Within RPBE, In incorporated on the Si sublattice (site 1 of 2) in ordered Hf0.5Zr0.5SiO4 (I-4) (1 in 4) is found to have a computed widest gap near the Fermi level of 4.372 eV and a computed gap between filled and empty levels of 0.000 eV.

In incorporated on the W sublattice in ordered W0.5Mo0.5STe (P3m1) (1 in 4) was studied in r²SCAN+SOC (remark: doubtful: it includes the strain energy of another functional's geometry), where its substitution energy equals 3.18 eV.

The (100) surface of orthorhombic MgGeN2 (Pna21) (13.9 Å film) was studied in HSE06@PBE, where its electron affinity equals 3.20 eV.

wurtzite zinc(II) sulfide (P63mc) was studied in PBE, where its computed smallest direct gap equals 2.079 eV. Experimentally, it has a band gap of 3.91 eV (2H, 2 K, gap at Gamma).

Within PBE, a neutral N vacancy in ScTaN2 (P63/mmc) (32-atom cell) is found to have a density of states within about 0.4 eV of the Fermi level of 0.168 states/eV per atom.

Ag3LiO2 (Ibam) was studied in PBE, where its volume equals 14.5 Å³/atom. When Ag3LiO2 (Ibam) is measured, the volume is 14.10 Å³/atom (diffraction).

A neutral C-on-Al antisite (next to 6 Al and 6 Ti) in AlNbTiC (P-6m2) (under +0.5% of biaxial strain in the (0001) plane, 32-atom cell) was studied in PBEsol, where its density of states within about 0.4 eV of the Fermi level equals 0.372 states/eV per atom.

an ordered Zn0.5Hg0.5S0.5Se0.5(11-20) slab (P3m1) (4.1 Å film) was studied in PBE+D3(BJ), where its electron affinity equals 3.94 eV.

an AlZr2N3(001) slab (I4/mmm) (20.0 Å film) was studied in PBE, where its work function equals 2.42 eV.

A neutral Se vacancy defect (site 2 of 3) in ordered PtS0.75Se0.75Te0.5 (Pm) (24-atom cell, from the pure elements) was studied in PBE+D3(BJ), where its defect formation energy equals 1.91 eV.

Within SevenNet-0 (machine-learned potential), GdYBr6 (C2) (remark: doubtful: it includes the strain energy of another functional's geometry) is found to have an energy of formation of -2.04 eV/atom.

Within PBE, a MoSi2-type Al2Fe(100) slab (I4/mmm) (8.9 Å film) (remark: doubtful) is found to have a computed band gap of 0.00 eV.

Within PBEsol, a FeSi-type chromium monosilicide(001) slab (4.5 Å film) (remark: doubtful) is found to have a density of states within about 0.2 eV of the Fermi level of 0.605 states/eV per atom.

an ordered InP0.6As0.4(100) slab (I-4m2) (4.3 Å film) was studied in TPSS, where its electron affinity equals 3.50 eV.

Bi incorporated on the Sn sublattice in SnSi5C6 (R3) (1 in 4) was studied in PBEsol, where its lattice constant a equals 5.492 Å, its lattice constant c equals 15.55 Å, its mean distance from the doped site to its 4 nearest neighbours equals 2.247 Å and its change in volume per atom equals 1.077 %.

Sr incorporated on the Ca sublattice in cubic perovskite cesium calcium fluoride (Pm-3m) (1 in 7) was studied in PBEsol, where its lattice constant a equals 4.531 Å, its mean distance from the doped site to its 6 nearest neighbours equals 2.364 Å and its change in volume per atom equals 2.284 %.

As incorporated on the Te sublattice (site 3 of 6) in BiSb3Te6 (P1) (1 in 18) was studied in PBE+D3(BJ), where its substitution energy equals 0.72 eV.

Within HSE06, an anatase-type stannic oxide(001) slab (5.2 Å film) (remark: doubtful: the step to a band edge, which was taken from another method's bands, may not hold here) is found to have an electron affinity of 6.72 eV. As measured, SnO2 (rutile, P42/mnm) has an electron affinity of 4.5 eV (approximate, from conduction band minimum versus vacuum).

ordered Si0.5Ge0.5 (P3m1) was studied in PBE, where its energy of formation equals 0.03 eV/atom.

NiRuGeSi (P21) was studied in r²SCAN+rVV10, where its bulk modulus equals 203 GPa.

GaB5Sb2As4 (Cm) was studied in r²SCAN, where its energy of formation equals 0.13 eV/atom.

LuY3O6 (Cm) was studied in MACE-MPA-0 (machine-learned potential), where its volume equals 13.6 Å³/atom.

Within LDA, P incorporated on the Se sublattice in 1T-SnSSe (under +0.75% of biaxial strain in the (0001) plane, 16.7% P) (remark: doubtful) is found to have a net spin moment of the cell of 0.000 μB and a largest spin moment on one atom of 0.000 μB.

Ti incorporated on the Nb sublattice (site 2 of 2) in Nb2YLaO8 (C2) (1 in 4) was studied in WC, where its computed widest gap near the Fermi level equals 3.288 eV and its computed gap between filled and empty levels equals 0.000 eV.